Simulation summary

When Cu2ZnSnS3Se (space group P1) is calculated with evGW@r²SCAN, the calculated minimum direct band gap is 0.613 eV.
When AgNa2LaI6 (space group R3) (on the lattice of KNa2LaI6) is calculated with r2SCAN, the calculated minimum direct band gap is 3.340 eV.
Experimentally, SrZnO2 (Pnma) has a band gap of 3.95 eV (nanostructure, optical absorption edge). When SrZnO₂ (strontium zinc oxide) (space group P4/mmm, No. 123) is calculated with HSE12s (remark: doubtful), the calculated minimum direct band gap is 1.724 eV.
We ran PBEsol on YSc2Ga3N6 (space group P-3m1) and found that its calculated minimum direct band gap is 0.833 eV.
In experiments on unstrained ZnTiO3 (R-3), the band gap is 3.1 eV. When ZnTiO₃ (zinc metatitanate) (space group Cmc2₁, No. 36) (-1.5% strain applied along the [010] axis) is calculated with r²SCAN+D3(BJ), the calculated minimum direct band gap is 2.900 eV.
In experiments on Cd5SeTe4 (alloy, F-43m), the band gap is 1.43 eV (photoluminescence). We ran HISS on Cd₅SeTe₄ (space group R3m, No. 160) and found that its calculated minimum direct band gap is 1.556 eV and its hole effective mass (harmonic mean over directions) is 0.264 m0.
When Pb₃Zn₂Te₅ (space group I4̄m2, No. 119) (lattice fixed to that of Hg₃Zn₂Te₅) is calculated with HSE06, the calculated minimum direct band gap is 0.414 eV.
When RbKScF₅ (space group Pmmm, No. 47) is calculated with HSE06, the calculated minimum direct band gap is 8.473 eV.
We ran r²SCANh on Li₃BrICl (space group Cc, No. 9) (+1.5% biaxial strain parallel to (100)) and found that its calculated minimum direct band gap is 5.638 eV.
When Ba2Al2O5 (space group C2/m) is calculated with HSE06, the calculated minimum direct band gap is 5.609 eV.
In the lab, CuSbS2 (Pnma) shows a smallest direct gap of 1.45 eV (powder, diffuse reflectance). When chalcostibite copper antimony disulfide is calculated with HSE06, the calculated minimum direct band gap is 1.701 eV.
When RbMgBi (space group P4/nmm, No. 129) is calculated with HSE06, the calculated minimum direct band gap is 0.955 eV.
When Cs₂RbAsF₆ (space group Fm3̄m, No. 225) (-0.8% strain applied along the [110] axis) is calculated with LDA, the calculated minimum direct band gap is 4.351 eV.
We ran HSE06 on NiWF₆ (space group R3̄, No. 148) and found that its calculated minimum direct band gap is 2.136 eV and its maximum local spin moment is 1.792 μB.
We ran rVV10 on K4IBrCl2F4 (space group Amm2) (-4.5% biaxial strain in the (001) plane) and found that its calculated minimum direct band gap is 1.845 eV.
When K₅AgO₂Po (space group P4/mmm, No. 123) is calculated with LMBJ, the calculated minimum direct band gap is 3.000 eV.